Simulation summary

Compound  Symmetry  System  Functional  Remark  Result  measured
Mg4Pt2GaGe  #187  -  r2SCAN  -  D(E) averaged from about 0.2 eV below to about 0.2 eV above E_F 0.148 states/eV per atom  -
InAlSb2  #25  -  r2SCAN  without LO-TO splitting  top zone-centre optical mode 323 cm⁻¹  -
pyrite-type stannic oxide  -  -0.5% strain applied along the [111] axis  rigid-ion Morse (force field)  without LO-TO splitting  top zone-centre optical mode 776 cm⁻¹  unstrained SnO2 (rutile, P42/mnm): highest zone-centre phonon 779.5 cm⁻¹ (powder, 80 K, Raman spectroscopy)
BeCd4S5  I-4  at 2 GPa  WC  -  volume 21.5 Å3/atom  -
Ti3TaNb2W3Al3  Imm2  -  PET-OMat-S+D3(BJ) (machine-learned potential)  without LO-TO splitting  top zone-centre optical mode 346 cm⁻¹  -
Rb2PoBr6  #87  -  SG4  -  Voigt–Reuss–Hill shear modulus 3.27 GPa; modulus of elasticity (Hill average) 8.53 GPa; elastic stiffness coefficient c11 13.07 GPa; elastic stiffness coefficient c12 3.35 GPa; elastic stiffness coefficient c13 5.11 GPa  -
Co2Ga3  #164  -  HISS  -  D(E) averaged from about 0.2 eV below to about 0.2 eV above E_F 0.551 states/eV per atom; Voigt–Reuss–Hill shear modulus 73.13 GPa; modulus of elasticity (Hill average) 192.3 GPa; elastic stiffness coefficient c11 282.2 GPa; elastic stiffness coefficient c12 130.5 GPa; elastic stiffness coefficient c13 92.45 GPa  -
W5Fe  #123  -  PBEsol  -  bulk modulus B_0 301 GPa  -
Li3SbSe2S2  #42  -  PET-OMat-S+D3(BJ) (machine-learned potential)  -  Voigt–Reuss–Hill shear modulus 13.54 GPa; modulus of elasticity (Hill average) 35.66 GPa; maximum phonon frequency at Γ (simulation cell) 427.5 cm⁻¹; enthalpy of mixing ΔH_mix from the I-42m end members Li3SbS4 and Li3SbSe4 1.830 meV/atom; ν (Hill average) 0.317; polycrystalline P-wave velocity 3.858 km/s  -
Li2TiTeO6  #225  -  mBJ  -  50th-percentile optical transition energy 7.440 eV  -
full-Heusler MnCo2Sn  -  +3% biaxial strain parallel to (001)  PET-OMat-S (machine-learned potential)  -  E_strain 15.23 meV/atom; mean in-plane normal stress in the tension-positive convention 5.885 GPa  -
Be3ZnSe4  #215  -  M05-2X  -  calculated min. direct gap 5.701 eV  -
Zr2S2SeTe  #156  -  r²SCAN+rVV10  without LO-TO splitting  top zone-centre optical mode 319 cm⁻¹  -
HfAuAgZn  #216  -  PBEsol  -  formation energy from the elements -0.28 eV/atom  -
chalcopyrite lithium aluminum telluride  -  -  AM05  -  maximum phonon frequency at Γ (simulation cell) 329.9 cm⁻¹  -
L10 MnPd  #123  -  WC  -  calculated band gap 0.00 eV  -